Calculated properties

Calculations on CaSnS2 (space group R-3m) with r2SCAN meta-GGA yield a volume per atom of 24 A^3/atom.
In experiments on unstrained In2Au (Fm-3m), the volume is 22.91 Å³/atom (diffraction). With HSE06 hybrid DFT, we obtain for fluorite-type In2Au ((110) biaxial strain, ε = +1.5%) a volume per atom of 24 A^3/atom.
Measurements on CO2 (Pa-3) at ambient pressure find a volume of 14.82 Å³/atom (150 K, diffraction). Calculations on CO2 phase III (space group Cmce) (at 6 GPa) with r2SCAN+rVV10 yield a volume per atom of 11 A^3/atom.
Calculations on RbCdCO3H (space group P-6m2, no. 187) with DFT (PBEsol) yield a volume per atom of 14 A^3/atom.
With DFT (PBEsol), we obtain for TiCo2NiSi5 (space group P3m1) a volume per atom of 13 A^3/atom.
Calculations on In3Pt (space group I4/mmm, no. 139) with vdW-DF-cx yield a volume per atom of 21 A^3/atom.
Experimentally, Al2Se3 (Cc) at ambient pressure has a volume of 24.63 Å³/atom (diffraction). With r2SCAN meta-GGA, we obtain for aluminum selenide (Al2Se3) (space group Pna21, no. 33) (at 6 gigapascals) a volume per atom of 20 A^3/atom.
Calculations on Sn3MoS4Se4 (space group Pm, no. 6) with rev-vdW-DF2 yield a volume per atom of 24 A^3/atom.
Calculations on PbSnBa2O6 (space group P4/mmm, no. 123) with SevenNet-l3i5 (machine-learned potential) yield a volume per atom of 16 A^3/atom.
With r2SCAN meta-GGA, we obtain for Co4FeMn5 (space group P4/mmm, no. 123) (remark: doubtful) a volume per atom of 12 A^3/atom.
As measured, C10H8I2N2Pt (C2/c) at ambient pressure has a volume of 13.24 Å³/atom (295 K, diffraction). With r2SCAN+D3(BJ), we obtain for C10H8I2N2Pt (space group C2/c, no. 15) (at 1.5 gigapascals) a volume per atom of 12 A^3/atom.
With r2SCAN meta-GGA, we obtain for CuAu2Sb (space group P4/mmm, no. 123) a volume per atom of 18 A^3/atom.
Calculations on BaCu2SiTe4 (space group I222) with PET-OMat-S (machine-learned potential) yield a volume per atom of 32 A^3/atom.
With DFT (PBEsol), we obtain for ordered Nb0.5Ta1.5C (space group C2/m, no. 12) ((001) biaxial strain, ε = +1.5%) a volume per atom of 14 A^3/atom.
With DFT (PBEsol), we obtain for ZrTiMn2Co2 (space group C2221) a volume per atom of 13 A^3/atom.
With HSE06 hybrid DFT, we obtain for NbP2 (space group C2/m) (-1% biaxial strain in the (010) plane) a volume per atom of 15 A^3/atom.
With r2SCAN meta-GGA, we obtain for WGeO4 (space group P4/mmm, no. 123) a volume per atom of 10 A^3/atom.
With r2SCAN meta-GGA, we obtain for Bi5Ta3In (space group P6/mmm, no. 191) a volume per atom of 29 A^3/atom.
Calculations on GaAlCu4O7 (space group P63/mmc, no. 194) with SevenNet-0 (machine-learned potential) yield a volume per atom of 11 A^3/atom.
In experiments on Au2U (P6/mmm), the volume is 20.31 Å³/atom (diffraction). With DFT (PBEsol), we obtain for Au2U (space group P6/mmm, no. 191) (remark: not the ground state) a volume per atom of 19 A^3/atom.
Calculations on LaY2O4 (space group Cmcm) with r2SCAN meta-GGA yield a volume per atom of 15 A^3/atom.
With r2SCAN meta-GGA, we obtain for ordered In0.1Ga0.1Al0.8As0.4Sb0.6 (space group Pm, no. 6) a volume per atom of 27 A^3/atom.
With PBEsol0, we obtain for GaY2Sc2N5 (space group R-3m, no. 166) a volume per atom of 12 A^3/atom.
With SCAN, we obtain for MgGeP2 (space group I-42d) (+3% biaxial strain in the (001) plane) a volume per atom of 22 A^3/atom.
Calculations on ordered ZnSn0.5Ge0.5P2 (space group C2, no. 5) (C2 configuration) with DFT (PBEsol) yield a volume per atom of 21 A^3/atom.
Experiment gives unstrained SiO2 (P6222) a volume of 13.23 Å³/atom (diffraction). With DFT (PBEsol), we obtain for β-quartz silica (under uniaxial strain of +1.6% in the [0001] direction) a volume per atom of 14 A^3/atom.
Calculations on C6H12S2 (space group P-1) with HSE06+D3(BJ) yield a volume per atom of 10 A^3/atom.
With DFT (PBEsol), we obtain for Pb3Sn3STe5 (space group Cm, no. 8) ((001) biaxial strain, ε = -2.4%) a volume per atom of 30 A^3/atom.
Calculations on GaAgZr (space group P63/mmc, no. 194) with HISS+SOC yield a volume per atom of 18 A^3/atom.
With r2SCAN meta-GGA, we obtain for Ga6Al2Sc (space group P6/mmm, no. 191) a volume per atom of 17 A^3/atom.
With r2SCAN meta-GGA, we obtain for BiIn2Sb (space group P21/m, no. 11) (remark: doubtful: it relaxed to a cell whose proportions differ from the given one's by over 8%) a volume per atom of 31 A^3/atom.
With r2SCAN meta-GGA, we obtain for Zr2Co2Ni (space group Immm) (-0.8% biaxial strain in the (001) plane) a volume per atom of 15 A^3/atom.